rev-vdW-DF2 run on ordered Hf₀.₅Zr₀.₅C (P4/mmm), (110) slab, 11.5 Å thick film finished: work function = 4.31 eV
r2SCAN meta-GGA run on wurtzite Si₀.₅Ge₀.₅, (101̄0) slab, 10.1 Å layer with hydrogen surface passivation finished: calculated band gap = 1.05 eV; vs measured: Si0.5Ge0.5 (alloy, amorphous): optical gap = 1.45 eV (film, hydrogenated a-Si,Ge:H, about 50 at.% Ge, glow discharge, Tauc plot)
DFT-LDA run on MoTaSe₄ (Pmmn), isolated sheet, 2-layer slab finished: density of states within about 0.2 eV of the Fermi level = 0.589 states/eV per atom
r²SCAN+rVV10 run on ScGeSbTe₄ (R3m), neutral Te vacancy (next to 3 Sb and 3 Sc), simulation box of 28 atoms finished: mean outward shift of the defect site's first shell of neighbours = -0.049 Å, largest shift of a host atom = 0.231 Å
vdW-DF-cx+U run on CrMgK₂F₆ (I4/mmm) (remark: doubtful: it includes the strain energy of another functional's geometry) finished: energy of mixing from KCrF3 and KMgF3 in the C2/m structure = 9.615 meV/atom
DFT (PBE) run on GeSi₂ (P3m1), neutral antisite Si on the Ge sublattice (site 2 of 4), 36-atom cell, Si-rich growth conditions (remark: doubtful: it includes the strain energy of another functional's geometry) finished: defect formation energy = -0.01 eV
PET-OMat-S (machine-learned potential) run on SnAuNi₂ (Fm3̄m), (110) slab, 8.6 Å thick film finished: surface energy = 1.01 J/m2
DFT (PBEsol) run on Fe₂BiTiO₆ (R3) (remark: not the ground state) finished: energy of formation = -1.66 eV/atom
DFT (PBEsol) run on Ta₂PdS₄Se₂, As replacing Se (10-fold site) in a sheet, dopant: As, 25% finished: height between the outermost atoms = 3.974 Å, mean distance from the doped site to its 10 nearest neighbours = 2.944 Å, change in area per atom = 0.086 %
DFT-LDA run on TlKCl₂ (P3̄m1), (101̄0) slab, 7.5 Å thick film finished: electron affinity = 2.81 eV
PBE+D3(BJ) run on In₃P₂As (Imm2), (010) slab, 19.2 Å thick film finished: electron affinity = 4.43 eV
DFT (PBE) run on scheelite-type TcRbO₄ (I4₁/a) finished: calculated smallest direct gap = 3.392 eV
rVV10 run on Ga₄TeSe₂S (Cm) finished: bulk modulus = 30 GPa
PBE+D3(BJ) run on H₈AsPF₂ (Cm) finished: energy of formation = -0.46 eV/atom
DFT-LDA run on osbornite (TiN), C replacing N, 1/16 substitution (remark: doubtful: it includes the strain energy of another functional's geometry) finished: substitution energy = 2.37 eV
PBE+D3 run on Al6PAs5 (P3m1), neutral Al vacancy (site 1 of 6), 36-atom cell, from the pure elements (remark: doubtful: it includes the strain energy of another functional's geometry) finished: defect formation energy = 3.62 eV
DFT (PBEsol) run on ordered PbS₀.₅Se₀.₅ (P4/mmm) (remark: doubtful: the gap is so narrow that the bands may be crossed or inverted) finished: calculated smallest direct gap = 0.072 eV; vs measured: PbS0.5Se0.5 (alloy, Fm-3m): band gap = 0.33 eV (300 K)
DFT (PBEsol) run on wurtzite MgS, (101̄0) slab, 10.5 Å thick film finished: electron affinity = 3.25 eV
PET-OMat-S (machine-learned potential) run on γ-MoC, (112̄0) slab, 5.8 Å thick film finished: surface energy = 3.39 J/m2
PET-OMat-S (machine-learned potential) run on L10 NiCu finished: volume = 11.2 Å³/atom
GFN1-xTB (tight binding) run on ordered In₀.₆Ga₀.₄P (Imm2) finished: transverse speed of sound in a polycrystal = 2.714 km/s, elastic Debye temperature = 311.2 K
DFT (PBEsol) run on GaAl2As3 (Immm), (001) surface, 22.4 Å film finished: density of states within about 0.2 eV of the Fermi level = 0.459 states/eV per atom
PET-OMat-S (machine-learned potential) run on Ni2MnGa (I4/mmm), (100) surface, 3.8 Å film finished: surface energy = 1.73 J/m2
DFT (PBEsol) run on α-NaFeO2-type BiKS₂, (112̄0) slab, 6.1 Å thick film finished: mean distance to the nearest neighbour = 2.841 Å, distance between the film's outermost nuclei = 4.481 Å, shortest distance between two atoms = 2.695 Å